GGA-PBE predicts that BaSeO3 (P21/m) has a volume of 18.8 Å^3/atom.
When FeSe (P4/nmm) is measured, the work function is 5.05 eV (on the (001) face, by laser photoemission, on a cleaved crystal). GGA-PBE predicts that a sheet of iron selenide (P4/nmm) (2 layers thick) (remark: doubtful) has a WF of 4.33 eV.